First-principles data

Q: What does SevenNet-l3i5 (machine-learned potential) give for Pb2TiSnO6 (P4/mmm, #123)?
A: The Hill-averaged shear modulus G_H is 80.81 GPa, the Young's modulus (Voigt–Reuss–Hill average) is 206.7 GPa, the c11 is 269.2 GPa, the c12 is 106.1 GPa, the c13 is 98.69 GPa and the c33 is 258.1 GPa.

Task: estimate the Stillinger-Weber (force field) result for a free-standing 2D crystal of WMoTe4 (biaxial in-plane strain ε = -1.2%).
Answer: energy relative to the unstrained structure 3.571 meV atom⁻¹ and avg. in-plane σ_2D (tension > 0) -1.324 N/m

Task: estimate the RPBE result for Ag2TaNbO6 (R3, #146).
Answer: E_form -1.9 eV per atom

Q: What does DFT (PBE) give for TaMo2C3 (P-6m2, #187) (uniaxial [0001] strain of -0.8%)?
A: The mean ε_trans is 0.161 %.

Q: What does DFT-LDA give for HfZrSe4 (P-3m1, #164) (strained +3.6% in shear between [1-100] and [11-20])?
A: The calculated E_gap is 0.0 eV.

Q: What does HSE06 hybrid DFT give for InBP2 (P-4m2, #115) ((001) plane strained biaxially by +3%)?
A: The calculated E_gap is 1.2 eV.

Q: What does DFT (PBEsol) give for L12 Ni3Pt (Pm-3m, #221)?
A: The V/N is 12 Å³ per atom.

Task: estimate the PET-MAD-S 1.6 (machine-learned potential) result for NiCu2 (I4/mmm, #139) (+1.6% biaxial strain in (001), no Poisson relaxation).
Answer: energy relative to the unstrained structure 5.778 meV atom⁻¹ and mean in-plane stress σ_∥ (positive = tensile) 4.981 GPa

Q: What does vdW-DF-C09 give for LaPd5 (P6/mmm, #191)?
A: The electronic density of states near the Fermi level (within about 0.2 eV) is 0.809 states/eV per atom.

Q: What does r2SCAN meta-GGA give for Na2HCl (R-3m, #166)?
A: The calculated minimum direct energy gap is 4.711 eV.

Task: estimate the DFT (PBE) result for Fe2RuPd2Ni3 (Pmm2, #25) ((010) plane strained biaxially by +1.5%).
Answer: unit-cell parameter a 3.784 Å, unit cell dimension b 3.745 Å, c 7.311 Å, ρ_calc 9.643 g cm⁻³, ⟨d_NN⟩ 2.558 Å and shortest Ni–neighbor distance in the first coordination shell 2.503 Å

Task: estimate the CHGNet 0.3.0+D3(BJ) (machine-learned potential) result for Zr2SnSiO8 (I-4m2, #119) (+2% biaxial strain in (001), no Poisson relaxation).
Answer: energy relative to the unstrained structure 10.98 meV atom⁻¹ and mean in-plane stress σ_∥ (positive = tensile) 6.854 GPa

Q: What does r2SCAN meta-GGA give for rock-salt ZrN (Fm-3m)?
A: The bulk modulus B is 264 GPa.
Measurements on it find a bulk modulus of 248 GPa.

Task: estimate the PET-MAD-S 1.6 (machine-learned potential) result for Sn2Ge2STe3 (Cm, #8).
Answer: Hill-averaged shear modulus G_H 19.65 GPa and Young's modulus (Voigt–Reuss–Hill average) 47.83 GPa

Q: What does r2SCAN meta-GGA give for Cd2SeTe (P3m1, #156) (under 4 GPa pressure)?
A: The V/N is 30 Å³ per atom.

Q: What does DFT (PBEsol) give for Na3LiS4 (P3m1, #156) ((0001) plane strained biaxially by -2%)?
A: The ε_zz (z normal to the (0001) plane) is 0.838 %.

Q: What does AM05 give for HfV (P-6m2, #187) (under 20 GPa pressure)?
A: The electronic density of states near the Fermi level (within about 0.2 eV) is 1.701 states/eV per atom, the Fermi velocity averaged over the Fermi surface is 2.346 10⁵ m/s and the maximum atom-resolved spin moment is 0.000 μB.

Q: What does DFT (PBEsol) give for CoPt2Ni2Si4 (P3m1, #156) (uniaxial [0001] strain of -0.5%)?
A: The V/N is 14 Å³ per atom.

Q: What does DFT (PBEsol) give for Mn2OS (R-3m) (spins alternating (10-11) planes)?
A: The ρ_calc is 5.128 g cm⁻³ and the ⟨d_NN⟩ is 2.282 Å.

Task: estimate the SevenNet-l3i5+D3(BJ) (machine-learned potential) result for 2H-tungsten diselenide ((0001) plane strained biaxially by +1%).
Answer: V/N 20 Å³ per atom
In experiments on unstrained WSe2 (P63/mmc), the volume is 20.26 Å³/atom (diffraction).

Q: What does GW (G0W0 from PBE) give for Mg2PBr (R3m, #160) (-3% biaxial strain in (11-20), no Poisson relaxation)?
A: The calculated E_gap is 1.3 eV.

Task: estimate the DFT (PBE) result for SiGe3O8 (Immm, #71) ((001) plane strained biaxially by -3%).
Answer: V/N 9 Å³ per atom

Q: What does DFT (PBEsol) give for RuCuAg (I4mm, #107)?
A: The V/N is 14 Å³ per atom.

Q: What does r2SCAN+rVV10 give for Ge2SiC (P-6m2, #187) (under 2 GPa pressure)?
A: The V/N is 20 Å³ per atom.